crystal; space group; case; method; remark; calculated VBM–CBM gap [eV]; expt.
BaSO4; Pnma; -; revTPSS; -; 6.4; -
Cs2ZnGe3S8; P21/c; -; HSE06+D3; it relaxed far from the starting structure; 3.2; Cs2ZnGe3S8 (phase not stated): band gap 3.32 eV
PrAs; Fm-3m; -; HSEsol; 4f levels left out; 0.0; -
cryolite (Na3AlF6); -; -; AM05; -; 6.8; -
stannite-type Cu2CoSnS4; -; -; HSE06+D3; D3 may have made this false; 1.8; -
RbSn2Br5; I4/mcm; based on the r²SCAN-rVV10 crystal structure; LC-ωPBE; -; 7.5; band gap 3.08 eV (powder, diffuse reflectance)
ZrSe3; P21/m; based on the r²SCAN-rVV10 crystal structure; QSGW; -; 1.5; optical gap 1.25 eV (ZrSe3 type)
PbB4O7; Pmn21; -; HSEsol; -; 5.5; -
EuMnO3; Pnma; -; PBE; -; 0.0; -
OsTe2; Pa-3; -; HSE06+D3; -; 0.5; -
scheelite-type NaIO4; -; -; r2SCAN+rVV10; -; 2.6; -
cubic CdTe; -; based on the r²SCAN-rVV10 crystal structure; G₀W₀@r2SCAN; -; 1.8; band gap 1.56 eV (0 K)
B1 LaP; -; -; r2SCAN0; -; 0.9; -
Eu3Fe5O12; Ia-3d; -; r2SCANh; -; 1.6; -
scheelite SrWO4; I41/a; on the r2SCAN structure; HISS; -; 6.9; -
ZrGeTe4; Cmc21; -; HSE06; -; 0.9; optical gap 0.5 eV (roughly, an indirect gap, at room temperature, from a Tauc plot, on bulk flakes)